Simulation summary

crystal & space group & system & method & remark & result & lab value \\
\hline
Mg2Zn3Se5 & R3m & - & LDA & - & mean electron mass 0.11 electron masses & - \\
SiGe & R-3m & +0.5% uniaxial strain along [0001] & PET-OMAD-S (machine-learned potential) & - & volume 21.3 Å³ per atom & - \\
Y2V2Rh3Al7 & Cmcm & - & PBE & - & largest spin moment on one atom 1.090 μB & - \\
MoS2 & - & sheet, +3.6% biaxial strain in its plane & HSE06@PBE & - & calculated band gap 1.39 eV & - \\
ScInN2 & R-3m & - & PBEsol & - & static permittivity 42.6 & - \\
HfZrC2 & P4/mmm & - & LDA & - & lowest optical phonon at the zone centre (negative if imaginary) 189.1 cm⁻¹ & - \\
monoclinic HfO2 & P21/c & -1% biaxial strain in the (001) plane & PBE & doubtful & hole mass (harmonic mean over directions) 2.622 m_e; energy relative to the unstrained cell 3.140 meV/atom & - \\
ZrSSe & P21/m & - & LDA & - & calculated smallest direct gap 0.456 eV & - \\
luzonite-type InGa3P4 & P-43m & - & LDA & - & calculated smallest direct gap 1.127 eV & - \\
CoC2N2S2 & - & sheet, +1% biaxial strain in its plane & LDA & - & mean distance to the nearest neighbour 1.399 Å; height between the outermost atoms 2.787 Å; shortest distance from N to its first shell of neighbours 1.176 Å; longest distance from N to its first shell of neighbours 1.176 Å & - \\
Ti4CAs & I-4m2 & - & SevenNet-l3i5 (machine-learned potential) & - & volume 15.8 Å³ per atom & - \\
CaLaAlO4 & I4mm & - & PBEsol & - & elastic constant C13 125.5 GPa; elastic constant C33 258.4 GPa; elastic constant C44 97.81 GPa; Poisson's ratio (Hill average) 0.269; longitudinal speed of sound in a polycrystal 7.350 km/s; transverse speed of sound in a polycrystal 4.130 km/s & - \\
HgCdTe2 & R3m & - & PET-OMat-S+D3(BJ) (machine-learned potential) & - & volume 35.0 Å³ per atom & - \\
TiVMoN3 & P3m1 & - & r2SCAN & - & density of states within about 0.2 eV of the Fermi level 0.499 states/eV per atom & - \\
WMoS4 & P-6m2 & at 1.5 GPa & RPBE & - & calculated band gap 0.75 eV & WMoS4 (alloy, P63/mmc) at ambient pressure: band gap 1.4 eV (photoluminescence at ambient conditions) \\
Fe3NiB2 & Fmm2 & -2% biaxial strain in the (001) plane & PBEsol & - & density of states within about 0.2 eV of the Fermi level 0.819 states/eV per atom; spin polarisation near the Fermi level -5.75 %; largest spin moment on one atom 1.677 μB & - \\
InAl & R-3m & - & r2SCAN & - & volume 21.3 Å³ per atom & - \\
TiS & F-43m & - & PBE & doubtful & net moment 0.36 μB per atom & - \\
hexagonal diamond Si & - & -0.5% uniaxial strain along [1-100] & PBE0 & - & calculated smallest direct gap 2.497 eV & unstrained Si (Fd-3m): smallest direct gap 3.4 eV (298 K, at Γ) \\
PbSnO2 & P4mm & - & r2SCAN+D3(BJ) & - & calculated band gap 0.75 eV & - \\
rock-salt RbCl & Fm-3m & - & PBE & - & volume 37.5 Å³ per atom & volume 35.63 Å³/atom (diffraction) \\
TaMo3S8 & P-6m2 & +1.5% uniaxial strain along [0001] & PBE+D3(BJ) & - & calculated band gap 0.00 eV & - \\
SnSiO4 & I41md & +2.4% biaxial strain in the (001) plane, other dimensions held & PBEsol & - & hole mass (harmonic mean over directions) 1.485 m_e; energy relative to the unstrained cell 12.94 meV/atom; mean in-plane stress, positive in tension 8.430 GPa & - \\
Hf2TaS5Se & Cm & -1.5% biaxial strain in the (001) plane & PBE & - & density of states within about 0.2 eV of the Fermi level 0.276 states/eV per atom & - \\
Heusler Ni2MnSb & - & - & r2SCAN & - & density of states within about 0.2 eV of the Fermi level 0.498 states/eV per atom; mean Fermi velocity 4.777 10⁵ m/s; spin polarisation near the Fermi level -14.36 %; largest spin moment on one atom 3.925 μB & - \\
Se & P3121 & +2.4% biaxial strain in the (0001) plane & PBE+D3(BJ) & - & lattice constant a 4.139 Å; lattice constant c 5.068 Å; density 5.231 g/cm³; mean distance to the nearest neighbour 2.433 Å; shortest distance from Se to its first shell of neighbours 2.433 Å; longest distance from Se to its first shell of neighbours 2.433 Å & unstrained Se (grey, P3121): density 4810 kg/m³; unstrained Se (γ, P3121): a = 4.36, c = 4.96 Å \\
MnAuSb & P4/nmm & - & MACE-MPA-0 (machine-learned potential) & not the ground state & energy of formation 0.18 eV per atom & - \\
CaMgBiF & P4/nmm & - & PBEsol & - & mean electron mass 0.22 electron masses & - \\
Pt2PdNiSi4 & Pm & +2% uniaxial strain along [001] & PBE & - & volume 14.6 Å³ per atom & - \\
In4AsSb3 & Cmmm & - & PBE & - & volume 27.0 Å³ per atom & - \\
GeSi3 & P3m1 & +2% biaxial strain in the (10-10) plane & LDA & - & volume 20.9 Å³ per atom & - \\
GdN & Fm-3m & +1% biaxial strain in the (110) plane & PBE & - & largest spin moment on one atom 6.805 μB; energy relative to the unstrained cell 2.835 meV/atom; mean in-plane stress, positive in tension 3.151 GPa & GdN (Fm-3m): ordered moment 7 μB (film, 79.4 nm, for Gd, SQUID saturation magnetisation) \\